Calculated properties

formula  space group  case  functional  remark  result  measured
pyrochlore Ru$_2$Lu$_2$O$_7$  -  lead on the ruthenium site (Pb$_\text{Ru}$), 1 out of 8  DFT (r2SCAN)  -  a 10.12 Å; ⟨d⟩ from the doped site to its 6 NNs 2.135 Å; volumetric strain based on volume per atom 1.919 %  -
Mo$_7$Nb  P4/mmm  tantalum on the niobium site (Ta$_\text{Nb}$), 1 out of 4  DFT (r2SCAN)  -  a 4.477 Å; cell length c 6.337 Å; ⟨d⟩ from the doped site to its 8 NNs 2.755 Å; volumetric strain based on volume per atom 0.002 %  -
NiAs-type MgTe  P6$_3$/mmc  -  DFT (r2SCAN)  -  a 4.208 Å; cell length c 6.865 Å  -
Ga$_2$In$_6$Sr  P4/mmm  zinc on the gallium site (Zn$_\text{Ga}$), 1 out of 8  DFT (r2SCAN)  -  a 4.565 Å; cell length c 10.98 Å; mean distance between the dopant and the closest atom 2.463 Å; volumetric strain based on volume per atom -0.498 %  -
ordered GaP$_{0.5}$As$_{0.5}$  Cm  -  DFT (r2SCAN)  -  a 14.58 Å; b 3.918 Å; cell length c 6.781 Å; lattice angle β of the conventional cell 117.7 °  -
ordered NbW$_{0.5}$Mo$_{0.5}$S$_4$  Pm  tantalum on the niobium site (Ta$_\text{Nb}$) (site 1 of 2), 1 out of 4  r2SCAN+D3(BJ)  -  a 5.651 Å; b 3.258 Å; cell length c 12.19 Å; ⟨d⟩ from the doped site to its 6 NNs 2.447 Å; volumetric strain based on volume per atom 0.082 %  -
TaZrS4  P2/m  -  r2SCAN+D3(BJ)  -  a 5.874 Å; b 3.490 Å; cell length c 6.095 Å  -
BiGaRbH  P3m1  tellurium on the bismuth site (Te$_\text{Bi}$), 16.7% Te doping  DFT (r2SCAN)  -  a 4.565 Å; cell length c 6.221 Å; volumetric strain based on volume per atom 0.826 %  -
AlCoIrTa  R3m  germanium on the aluminum site (Ge$_\text{Al}$), 1 out of 8  DFT (r2SCAN)  -  a 4.331 Å; cell length c 10.60 Å; ⟨d⟩ from the doped site to its 8 NNs 2.663 Å; volumetric strain based on volume per atom 0.199 %  -
ordered Mn$_2$FeGe$_{0.5}$Si$_{0.5}$  P-4m2  gallium on the germanium site (Ga$_\text{Ge}$), 1 out of 4  DFT-PBEsol  doubtful  a 3.945 Å; cell length c 5.595 Å; ⟨d⟩ from the doped site to its 8 NNs 2.449 Å; volumetric strain based on volume per atom 0.152 %  -
Sc4Rh2CoPd  R-3m  -  DFT (r2SCAN)  -  a 4.536 Å; cell length c 22.20 Å; density 6.938 g/cm^3; mean distance to the closest neighbouring atom 2.718 Å; minimum nearest-neighbour distance 2.703 Å  -
ordered Sc$_{0.5}$In$_{0.25}$Al$_{0.25}$N  R3m  oxygen on the nitrogen site (O$_\text{N}$) (next to 3 Al and 3 In), 1 out of 16  DFT (r2SCAN)  -  a 3.133 Å; cell length c 30.81 Å; ⟨d⟩ from the doped site to its 6 NNs 2.275 Å; volumetric strain based on volume per atom -0.061 %  -
Hf$_6$C  P-31m  -  DFT (r2SCAN)  -  a 5.597 Å; cell length c 5.201 Å  -
ZnSc$_2$La  P4/mmm  lutetium on the scandium site (Lu$_\text{Sc}$), 1 out of 16  DFT (r2SCAN)  -  a 3.382 Å; cell length c 8.700 Å; ⟨d⟩ from the doped site to its 13 NNs 3.329 Å; volumetric strain based on volume per atom 0.602 %  -
PdZrHfMg  P4mm  -  DFT (r2SCAN)  -  a 3.270 Å; cell length c 7.451 Å  -
fluorite-type AmO$_2$  -  phosphorus on the oxygen site (P$_\text{O}$), 1 out of 16  DFT-PBEsol  -  a 5.397 Å; ⟨d⟩ from the doped site to its 4 NNs 2.460 Å; volumetric strain based on volume per atom 3.984 %  -
VZrHf$_5$N$_7$  R3m  -  DFT (r2SCAN)  not the ground state; doubtful  a 3.183 Å; cell length c 53.91 Å  -
AlN  F-43m  silver on the aluminum site (Ag$_\text{Al}$), 1 out of 27  DFT (r2SCAN)  -  a 4.392 Å; ⟨d⟩ from the doped site to its 4 NNs 2.148 Å; volumetric strain based on volume per atom 1.509 %  -
Ti$_2$Si$_3$  Fmmm  zirconium on the titanium site (Zr$_\text{Ti}$) (11-fold site), 1 out of 12  DFT (r2SCAN)  -  a 6.916 Å; b 7.107 Å; cell length c 12.06 Å; ⟨d⟩ from the doped site to its 11 NNs 2.847 Å; volumetric strain based on volume per atom 1.252 %  -
Co$_8$Ta$_3$Ti  P-4m2  tungsten on the tantalum site (W$_\text{Ta}$) (next to 12 Co and 4 Ta), 1 out of 6  DFT (r2SCAN)  -  a 4.758 Å; cell length c 6.709 Å; ⟨d⟩ from the doped site to its 16 NNs 2.808 Å; volumetric strain based on volume per atom -0.447 %  -
ζ′-SnAu$_5$  -  antimony on the gold site (Sb$_\text{Au}$) (next to 9 Au and 3 Sn), 1 out of 20  DFT-PBEsol  -  a 5.243 Å; cell length c 13.92 Å; ⟨d⟩ from the doped site to its 12 NNs 3.045 Å; volumetric strain based on volume per atom 3.021 %  -
RuLaBa$_2$O$_6$  P-1  iridium on the ruthenium site (Ir$_\text{Ru}$), 1 out of 4  DFT (r2SCAN)  not the ground state  a 6.031 Å; b 6.036 Å; cell length c 6.066 Å; ⟨d⟩ from the doped site to its 6 NNs 1.967 Å; volumetric strain based on volume per atom 0.156 %  -
Rh$_2$MgSi  Fm-3m  -  DFT (r2SCAN)  -  a 5.952 Å  -
PdK$_4$P$_2$S$_8$  P-1  -  DFT (r2SCAN)  -  a 6.419 Å; b 6.903 Å; cell length c 9.043 Å  a = 6.38, b = 6.897, c = 8.999 Å (on the paper's own axes)
CdBe$_2$Se$_3$  Fdd2  -  hybrid DFT (HSE06)  -  a 7.802 Å; b 23.32 Å; cell length c 10.76 Å; density 4.986 g/cm^3; mean distance to the closest neighbouring atom 2.295 Å; minimum nearest-neighbour distance 2.202 Å  -
Pd$_5$Ba$_2$B$_4$  C2/m  chlorine on the boron site (Cl$_\text{B}$) (9-fold site), 1 out of 12  DFT (r2SCAN)  -  a 10.42 Å; b 5.610 Å; cell length c 7.810 Å; ⟨d⟩ from the doped site to its 2 NNs 2.375 Å; volumetric strain based on volume per atom 2.535 %  -
YSeF  P-6m2  strontium on the yttrium site (Sr$_\text{Y}$), 1 out of 8  DFT (r2SCAN)  -  a 3.980 Å; cell length c 4.102 Å; ⟨d⟩ from the doped site to its 3 NNs 2.437 Å; volumetric strain based on volume per atom 2.670 %  -
Al$_4$Ga$_3$P$_4$As$_3$  R3m  sulfur on the phosphorus site (S$_\text{P}$) (site 2 of 4), 1 out of 12  DFT (r2SCAN)  -  a 3.938 Å; cell length c 67.02 Å; ⟨d⟩ from the doped site to its 4 NNs 2.470 Å; volumetric strain based on volume per atom 0.091 %  -
RuV$_5$Ge$_2$  P-4m2  palladium on the ruthenium site (Pd$_\text{Ru}$), 1 out of 4  DFT (r2SCAN)  -  a 4.712 Å; cell length c 4.774 Å; ⟨d⟩ from the doped site to its 14 NNs 2.778 Å; volumetric strain based on volume per atom 0.588 %  -
rock-salt SnTe  Fm-3m  iridium on the tin site (Ir$_\text{Sn}$), 1 out of 16  DFT (r2SCAN)  -  a 6.306 Å; ⟨d⟩ from the doped site to its 6 NNs 2.778 Å; volumetric strain based on volume per atom -3.010 %  -
Zr$_6$N$_5$  C2/m  fluorine on the nitrogen site (F$_\text{N}$) (site 1 of 3), 1 out of 15  DFT (r2SCAN)  -  a 5.610 Å; b 9.781 Å; cell length c 5.639 Å; ⟨d⟩ from the doped site to its 6 NNs 2.452 Å; volumetric strain based on volume per atom 0.622 %  -
K2LiGaF6  Fm-3m  Zn substituting for Ga, 1 in 4  DFT (r2SCAN)  -  a 7.932 Å; ⟨d⟩ from the doped site to its 6 NNs 1.940 Å; volumetric strain based on volume per atom 0.254 %  -